[DFT (PBEsol)] S3SeSn2 (space group Ima2), (001) plane strained biaxially by +1%: mean atomic volume = 24 Å³ per atom
[DFT (PBE)] BiCo2Ti (space group Fm-3m): mean atomic volume = 15 Å³ per atom
[DFT (PBE)] MnFe2Co9 (space group P4/mmm): mean atomic volume = 11 Å³ per atom
[MACE-MPA-0 (machine-learned potential)] Cu2SeTe (space group P-6m2), (0001) plane strained biaxially by -2% (remark: doubtful: it relaxed to a cell whose proportions differ from the given one's by over 8%): mean atomic volume = 19 Å³ per atom
[MACE-MPA-0 (machine-learned potential)] rhombohedral boron carbide: mean atomic volume = 7 Å³ per atom
[rigid-ion Morse (force field)] BaO6SrTi2 (space group P4/mmm): mean atomic volume = 12 Å³ per atom
[rVV10] F8GeSnSr2 (space group P4mm): mean atomic volume = 15 Å³ per atom
[DFT (PBE)] BaHfO6SrTi (space group F-43m): mean atomic volume = 14 Å³ per atom
[MACE-MPA-0 (machine-learned potential)] Ca2MoO6Zn (space group I4/m): mean atomic volume = 12 Å³ per atom
[DFT (PBEsol)] cubic barium stannate (space group Pm-3m), under uniaxial strain of -0.75% in the [110] direction: mean atomic volume = 14 Å³ per atom; vs lab value: unstrained BaSnO3 (Pm-3m): volume = 13.87 Å³/atom (diffraction)
[PET-OMat-S (machine-learned potential)] MnFePd3Pt3 (space group Amm2): mean atomic volume = 15 Å³ per atom
[PET-OMat-S (machine-learned potential)] cubic dititanium carbide, (001) plane strained biaxially by +3%: mean atomic volume = 14 Å³ per atom
[MACE-MPA-0 (machine-learned potential)] MnMoP2 (space group P-3m1): mean atomic volume = 13 Å³ per atom
[PET-OMat-S (machine-learned potential)] rutile TiO2 (space group P42/mnm), -1% uniaxial strain along [100]: mean atomic volume = 11 Å³ per atom; vs lab value: unstrained TiO2 (P42/mnm): volume = 10.41 Å³/atom (diffraction)
[DFT (PBEsol)] B82 InNi2, pressurized to 6 GPa: mean atomic volume = 13 Å³ per atom; vs lab value: InNi2 (P63/mmc) at ambient pressure: volume = 13.56 Å³/atom (diffraction)
[PET-MAD-S 1.6 (machine-learned potential)] 2H-cuprous aluminate (space group P6_3/mmc), (0001) plane strained biaxially by +2.4%: mean atomic volume = 10 Å³ per atom; vs lab value: unstrained CuAlO2 (P63/mmc): volume = 9.99 Å³/atom (diffraction)
[DFT (PBEsol)] manganese monosilicide (space group F-43m): mean atomic volume = 19 Å³ per atom; vs lab value: MnSi (P213): volume = 11.82 Å³/atom (diffraction)
[non-SCC DFTB (tight binding)] orthorhombic tridymite (SiO2) (space group C2221), +4.5% uniaxial strain along [010]: mean atomic volume = 14 Å³ per atom; vs lab value: unstrained SiO2 (C2221): volume = 15.08 Å³/atom (diffraction)
[DFT (PBEsol)] Ge3Si2Sn (space group P3m1): mean atomic volume = 24 Å³ per atom
[DFT-LDA] AsIn3NP (space group P3m1): mean atomic volume = 22 Å³ per atom
[DFT (PBE)] HgSeSn2Te2 (space group P-3m1): mean atomic volume = 30 Å³ per atom
[PET-OMat-S (machine-learned potential)] PtRu4 (space group P-3m1): mean atomic volume = 14 Å³ per atom
[MACE-MPA-0 (machine-learned potential)] Al2LuO6Y (space group P4/mmm): mean atomic volume = 10 Å³ per atom
[MACE-MPA-0 (machine-learned potential)] NaLi2CuO2 (space group I4mm): mean atomic volume = 12 Å³ per atom